First-principles data

With r2SCAN + Boltzmann transport, we obtain for Al-terminated C2/m-CuAl(001) surface, atomically flat and clean (cut with its top layer 0.22 Å above the next (Al) layer, termination variant 1, primitive surface cell, cell with β = 125°) (remark: this method missed its lab check on pure metals; the bare face reconstructs in a wider cell) a surface diffuseness 1 − p (0 = fully specular) of 0.453, a thickness-normalized surface resistivity contribution, Δρ·t per surface, thick film, current-direction average of 10.63 μΩ cm nm, a Δρ·d per surface, thick-film limit, I ∥ [010] of 5.31 μΩ cm nm, a Δρ·d per surface, thick-film limit, I ∥ [100] of 15.86 μΩ cm nm, a diffuse fraction (1 − p) for the unrelaxed atomic positions, 0 for mirror-like reflection of 0.443 and a fully diffuse value of one surface's contribution to (ρ − ρ0)d in a thick film of 23.45 μΩ cm nm. Calculations on wurtzite Al0.75Sc0.25N:Hf with 18.8% cation-site substitution and 6.25% of cation sites vacant for charge compensation (zero stress, one Al24Sc12Hf9N48 special quasirandom structure (SQS)) with HSE (remark: this method missed its lab check) yield a computed energy band gap (counting any defect levels) of 3.10 eV. Calculations on an O atom (in a molecule with no bond to the surface; bonded to C; accepting 3 H bonds from O) of intact adsorbed hexafluoroacetylacetone (enol) on α-Al2O3 (0001) (hydroxylated, bridging OH: 15.3 nm⁻²) (0.73 nm⁻² coverage) with HSE06 ΔSCF on r2SCAN+rVV10 geometries (remark: not checked against measurements; at best metastable, as a reacted form is lower; less sure, as electrons probably drifted into a level that the hole pulls down; a charge-transfer final state, so the main line may lie higher) yield a core-level O 1s binding-energy shift (relative to O bonded to C in gaseous Hhfac) of -1.43 eV. Calculations on Cu substituting for one Si atom in the top layer of the Co/Si-terminated CoSi2(110) surface with rev-vdW-DF2 (remark: this method missed its lab check on pure metals) yield a substitutional formation energy E_form (Cu supplied by solid copper, Si removed to solid silicon) of 0.90 eV and an impurity segregation energy, E(this site) − E(same site type 3.8 Å deep) of -0.48 eV. Calculations on a Cl atom (in Cl4Mo; bonded to Mo, and to Al of the surface) of reacted MoCl5 (split into Cl4Mo (on Al and Ru) and Cl (on Al and Ru)) on pristine RuAl(110) (1.00 nm⁻² coverage) with r2SCAN ΔSCF on r2SCAN+rVV10 geometries (remark: its lab check passed, but had no case like this; other products may be lower) yield a Cl 2p3/2 core-level binding energy (CLBE, Fermi-level reference, aligned to one measured peak) of 198.62 eV. When PbCdLi2 (Fm-3m) is measured, a = 6.69 Å (diffraction). With GGA-PBEsol, we obtain for PbCdLi2 (space group Fm-3m) a lattice parameter a of 6.736 angstrom. Calculations on the reaction Al(C2H5)2* + F* → Al vacancy + AlF(C2H5)2(g) at a top Al atom (originally bonded to 5 F) on five-coordinate site of α-AlF3(01-12) (A = 1.92 nm² per surface cell) with ωB97M-V//r2SCAN+rVV10 (remark: not checked against measurements) yield an etch product desorption energy of 2.87 eV. With r2SCAN+rVV10, we obtain for orthorhombic antipolar Hf0.5Zr0.5O2 (space group No. 61, Pbca) containing zinc on 9.38% of its cation sites and charge-balancing oxygen vacancies on 4.69% of its O sites (zero stress, one Zr15Hf14Zn3O61 special quasirandom structure (SQS)) an effective coordination number of Zn of 4.4, a mean interatomic distance from Zn to its bonded neighbors of 2.047 angstrom, an effective coordination number of Hf of 6.6, a mean interatomic distance from Hf to its bonded neighbors of 2.121 angstrom, an effective coordination number of Zr of 6.6 and a mean interatomic distance from Zr to its bonded neighbors of 2.141 angstrom. Calculations on a Ga atom (bonded to 5 O; 3.71 Å from the defect) at an O vacancy holding one H (charge -1; as H on metal; the missing O was bonded to 3 In and 1 Zn; nearest metals Zn at 1.6 Å, In at 2.0 Å, In at 2.3 Å, In at 2.5 Å and Ga at 3.6 Å) in glassy InGaZnO4 with r²SCAN (remark: not checked against measurements; a learned potential made the glass; metals trap two of the electrons, and in HSE06 such forms are almost never as stable as charge +1; without the cell's charged background, about 0.2 eV higher per unit of positive charge; with the core hole its sign may differ) yield a Ga 1s binding energy shift in the initial-state approximation, relative to the Ga mean in the pristine film of -0.05 eV and an initial-state contribution to the Ga 1s binding energy shift, referenced to the same atom with no defect present of -0.07 eV. With r2SCAN+rVV10, we obtain for a Zn interstitial (Zn_i) in alpha-GeSe a Bader charge of the Zn atom in charge state +2 of 0.69 e and a Bader charge of the Zn atom in charge state 0 of 0.54 e. With rev-vdW-DF2, we obtain for OH adlayer on Si-terminated Mo5Si3(110) (lateral cell area: 1.01 nm²) (remark: at best metastable in rev-vdW-DF2) a work function of the adsorbate-covered surface at 15.9 per nm² of 4.09 eV and an average Bader charge per adsorbate at a coverage of 15.9 nm⁻² of -0.73 e. With optB88-vdW//rev-vdW-DF2, we obtain for SiICH3* → SiCH3* + I* on the Si-terminated Mo3Si(110) surface (remark: the same calculation in rev-vdW-DF2 missed its lab check) an activation barrier relative to the adsorbed reactant of 0.08 eV. With r²SCAN, we obtain for a Ga atom (with a share of the trapped electrons; neighbours O at 1.92, 1.96, 2.03 and 2.18 Å; nearest metal Ga at 2.48 Å; 4.47 Å from the defect) at interstitial H (charge -1; as a hydroxyl; nearest metals Ga at 2.4 Å, Ga at 2.4 Å, In at 2.5 Å, In at 2.6 Å and Ga at 3.0 Å) in amorphous In-Ga mixed oxide with a molar In-to-Ga ratio of 1:5 (remark: such values missed their lab check; a learned potential made the glass; metals trap two of the electrons, and in HSE06 such forms are almost never as stable as charge +1) a ⁷¹Ga quadrupolar coupling constant C_Q of -24.0 MHz and an asymmetry parameter η of the electric field gradient tensor of 0.84. With CCSD(T)//ωB97X-D3(BJ), we obtain for gaseous SbF2 (name: antimony difluoride) (remark: not checked against measurements) a vertical ionization energy of 8.69 eV, an adiabatic ionization energy of 8.59 eV, a vertical electron affinity of 1.24 eV, an adiabatic EA of 1.40 eV and an anion VDE of 1.52 eV. With ωB97M-V//ωB97X-D3(BJ), we obtain for the vapor-phase elimination of atomic H from NHBr to give NBr (remark: not checked against measurements) a BDE(0 K) of 3.43 eV. Calculations on the etch step (*O)3Si(SH) + HF(g) + H2O(g) → (*O)3SiF + H2O(g) + H2S(g) (HF replacing SH, with H2O as the proton's relay) on α-cristobalite SiO2(101) surface with 4.9 single silanols/nm² (1.63 nm² slab model) with HSE06-D3(BJ)//r2SCAN+rVV10 with a CCSD(T) cluster correction (remark: not checked against measurements) yield an E_coads (both molecules before reaction, negative when bound) of -1.13 eV, a reaction energy from separated reactants to separated products of -0.78 eV, a ΔE_rxn from isolated reactants to adsorbed products (before desorption) of -1.67 eV and a desorption energy E_des of both gas-phase products of 0.89 eV. Calculations on gaseous [In(SiMe3)3]2 with PBE0-D3(BJ) yield a μ of 0.01 D, an E_HOMO of -5.59 eV, a computed HOMO–LUMO gap of 4.27 eV, a ZPVE of 1759.4 kJ/mol, a standard entropy S° at 298 K of 1186 J/(mol K) and a strongest IR band position (harmonic) of 858 cm⁻¹. Calculations on the gas-phase ion-pair formation e⁻ + MoCl4(OtBu) → MoCl4⁻ + OtBu⁺ (rearranged) + e⁻ with ωB97M-V//ωB97X-D3(BJ) (remark: not checked against measurements) yield a thermochemical threshold Eth(0 K) of 5.32 eV. Calculations on vacancy-assisted diffusion of substitutional Al on Ga sites in cubic GaP (path: the lowest for long-range travel, charge -3) with GGA-PBEsol (remark: not checked against measurements) yield a diffusion energy barrier of 1.86 eV. With r²SCAN, we obtain for interstitial H atom in the vicinity of the a-HfO2/a-In2O3 interface (distance to interface 2 = 3.0 Å, in a-HfO2, CN(O) = 1 at q = +1, CN(Hf) = 3 at q = -1) (remark: one site in one model; one charge is only metastable; not converged with the cell's size; the same calculation in HSE06 missed its lab check) an Et − Ev (+1/-1), a-In2O3 of 2.71 eV. Calculations on the reaction hexyne → C6H10* (in which its C bonds to the surface's N; hexyne = 3-hexyne) on pristine TiN(100) (slab cell with a surface area of 1.16 nm²) with r2SCAN+rVV10 (remark: this method missed its lab check on barriers) yield a reaction barrier from the adsorbed state of 1.05 eV and a transition-state energy referenced to the reactants at infinite separation of -0.08 eV. Calculations on the gas-phase ion-pair formation e⁻ + acnac → CH3C(O)CHC(CH3)N⁺ (rearranged) + CH3⁻ + e⁻ (parent molecule: the neutral radical of the 4-methylamino-3-penten-2-onato ligand) with B2GP-PLYP-D3(BJ)//ωB97X-D3(BJ) (remark: not checked against measurements) yield a thermochemical threshold Eth(0 K) of 8.73 eV. With ωB97M-V//ωB97X-D3(BJ), we obtain for the gas-phase reaction OsS2⁻ → OsS⁻ + S (remark: not checked against measurements) a D(0 K) of 5.49 eV. Calculations on the reaction SiI* → I* + Si* on Ni/Si-terminated NiSi(010) (axes b < a < c) with rev-vdW-DF2 (remark: not checked against measurements) yield a ΔE_rxn (species adsorbed separately) of -0.17 eV.